According to MACE-MPA-0 (machine-learned potential), NbTiZr₂N₄ in Pmmm has an enthalpy of formation of -1.53 eV per atom. At the PET-OMat-S (machine-learned potential) level, SnSi₂ in I4/mmm shows an enthalpy of formation of 0.39 eV per atom. According to SevenNet-l3i5 (machine-learned potential), In5AlSb2As4 in Pmm2 has an enthalpy of formation of -0.22 eV per atom. At the LDA level, SnO in Cmce (starting from Cmca polymorph 1) (remark: doubtful: it includes the strain energy of another functional's geometry) shows an enthalpy of formation of -1.40 eV per atom. In experiments on SnO (P4/nmm), the formation enthalpy is -285.8 kJ/mol, or -1.481 eV/atom (298 K, Barin thermochemical tables).